Calculated properties

In the lab, unstrained V2CuO6 (triclinic, P-1) shows an ordered moment of 0.7 μB (for Cu, 0 K, powder neutron diffraction with NMR extrapolation). With GGA-PBE, we obtain for V2CuO6 (P-1) ((010) plane strained biaxially by -0.75%) a maximum local spin moment of 0.672 μ_B.

Calculations on Ni5NbO8 (C2/m) with r²SCAN yield a maximum local spin moment of 1.680 μ_B.

With r²SCAN, we obtain for Al2Cr2CdO7 (C2/c) a maximum local spin moment of 2.860 μ_B.

With GGA-PBE, we obtain for HfVO4 (P-4m2) a maximum local spin moment of 1.195 μ_B.